First-principles data

Bi4PO4Br (No. 12)
functional: DFT-LDA
remark: doubtful: the gap is so narrow that the bands may be inverted
hole eff. mass (directional harmonic avg.): 0.359 m_e

tetragonal GeO2
functional: DFT (PBEsol)
static dielectric constant: 13.9
measured: static permittivity 14.5 (single crystal, in the basal plane, infrared reflectance)

InAlP2 (No. 115), -2% uniaxial strain along [001]
functional: MACE-MPA-0 (machine-learned potential)
remark: without LO-TO splitting
highest phonon wavenumber at q = 0 (without LO–TO splitting): 396 cm-1

face-centered cubic Pt
functional: DFT (PBEsol)
elastic stiffness c44: 78.54 GPa
measured: C44 76.5 GPa (fcc)

Cd2SbBr (P3m1), at 2 GPa
functional: DFT-LDA
DOS near EF (about ±0.4 eV): 0.213 states/eV per atom

Pb3ZrTi2O9 (No. 123)
functional: DFT (r2SCAN)
E_form: -2.61 eV per atom

Hf3TiN4 (No. 221)
functional: DFT (PBEsol)
DOS near EF (about ±0.2 eV): 0.359 states/eV per atom

Pb2SeS (No. 123), +1.6% uniaxial strain along [001]
functional: DFT (PBE)
a: 4.319 Å
unit-cell parameter c: 6.212 Å
ρ: 7.529 g/cm3
mean nearest-neighbour distance: 3.054 Å
minimum distance from S to its nearest neighbors: 3.054 Å
d_max from S to its first coordination shell: 3.106 Å

CdHg3Zn2O6 (No. 156), at 9 GPa
functional: DFT (r2SCAN)
a: 3.274 Å
unit-cell parameter c: 18.19 Å
ρ: 9.253 g/cm3
mean nearest-neighbour distance: 2.019 Å
minimum distance from Hg to its nearest neighbors: 2.112 Å
d_max from Hg to its first coordination shell: 2.246 Å

B2 ScRu (Pm-3m), at 8 GPa
functional: DFT (PBEsol)
volume: 15.2 Å3/atom
measured: ScRu (Pm-3m) at ambient pressure: volume 16.43 Å³/atom (diffraction)

Zn2NBr (No. 156)
functional: r2SCAN+D4
computed energy band gap: 0.44 eV
measured: Zn2NBr (Pna21): band gap 3.28 eV

WTi4C5 (No. 166), +2% biaxial strain in the (10-10) plane
functional: DFT (PBE)
relative change in the (10-10) interplanar spacing: -1.031 %

Sr2InTaO6 (P21/c)
functional: DFT (r2SCAN)
energy relative to the C2/m phase: -4.15 meV atom⁻¹

Al3P2As (No. 44), on the lattice of Ga3P2As
functional: MACE-MPA-0 (machine-learned potential)
isotropic shear modulus μ (Hill approximation): 42.66 GPa
Young's modulus E in the Hill approximation: 110.4 GPa
VRH Poisson's ratio: 0.294
polycrystalline longitudinal elastic wave velocity vl: 7.264 km/s
polycrystalline transverse sound velocity: 3.922 km/s
θD from elastic constants: 467.0 K

MgSn3O4 (No. 99)
functional: DFT-LDA
remark: doubtful: it includes the strain energy of another functional's geometry
E_form: -1.75 eV per atom

GeTaCSn (No. 25)
functional: DFT (PBEsol)
E_form: 0.57 eV per atom

HfZrSi2O8 (I-4m2), +3% biaxial strain in the (001) plane
functional: DFT (PBEsol)
direction-averaged in-plane stress σip (positive for tension): 9.927 GPa

CoAgAl2 (No. 156)
functional: DFT (PBEsol)
DOS near EF (about ±0.4 eV): 0.598 states/eV per atom
near-EF spin polarization: -35.86 %
largest on-site spin moment: 1.798 μB

Mg5CdO6 (No. 8)
functional: DFT-LDA
electron band mass: 0.32 m_e

Li4Ti5Fe3O16 (No. 8)
functional: PBE+U
E_form: -2.80 eV per atom

NiSi (No. 59)
functional: DFT (r2SCAN)
volume: 11.3 Å3/atom
measured: NiSi (Pnma): volume 12.10 Å³/atom (diffraction)

Cu2ScAlO4 (No. 12), on the lattice of Cu2InAlO4
functional: DFT (r2SCAN)
computed energy band gap: 2.21 eV

HgZnAl6 (No. 123), -2.4% biaxial strain in the (110) plane
functional: DFT (r2SCAN)
relative change in the (110) interplanar spacing: 2.557 %

HfMoN2 (P-3m1), -2% biaxial strain in the (10-10) plane
functional: DFT (PBE)
volume: 10.7 Å3/atom